First-principles data

| Crystal | Symmetry | System | Functional | Remark | Calculated band-gap energy [eV] | measured |
|---|---|---|---|---|---|---|
| RbNaTeCl6 | P312 | -1.2% uniaxial strain along [1-100] | DFT (r2SCAN) | - | 3.41 | - |
| Be2PN3 | Cmc2_1 | - | hybrid DFT (HSE06) | - | 6.36 | - |
| VWPt2 | Cmmm | - | WC | - | 0.00 | - |
| SrGaAlTe4 | P4/nbm | - | r2SCAN+D3(BJ)-ATM | - | 1.23 | - |
| Ba3Cd3SbAs2H3 | R3 | fixed Ba3Mg3SbAs2H3 cell | WC | - | 0.97 | - |
| ScAgTe2 | P-421m | - | hybrid DFT (HSE06) | - | 1.05 | - |
| zinc-blende ZnS | - | +0.8% biaxial strain parallel to (110) | DFT (r2SCAN) | - | 2.61 | unstrained ZnS (sphalerite, F-43m): band gap 3.6 eV (at Γ) |
| HfTiSn2C4 | P3m1 | - | DD-RSH-CAM+SOC | - | 1.71 | - |
| Y2Pt3PdZn2 | P3m1 | - | rev-vdW-DF2 | - | 0.00 | - |
| Na3HF2 | Immm | -0.8% uniaxial strain along [001] | hybrid DFT (HSE06) | - | 5.93 | - |
| Ta3W2Nb | P4/mmm | - | HSE03 | - | 0.00 | - |
| PdPbF6 | R-3 | - | AM05 | - | 1.54 | - |
| Sn3Ge3SeSTe4 | Cm | - | optPBE-vdW | doubtful: the cells may differ in a second way, such as a distortion that only some of them made, so their differences needn't come from the stated change | 0.43 | - |
| CaFe2O4-type strontium yttrium oxide | - | - | hybrid DFT (HSE06) | - | 5.34 | band gap 6.1 eV (vacuum-ultraviolet reflectance) |
| GeZr3O8 | I-42m | - | hybrid DFT (HSE06) | - | 5.72 | - |
| Sc2B2O4SeS | Cm | fixed Y2B2O4SeS cell | hybrid DFT (HSE06) | - | 3.04 | - |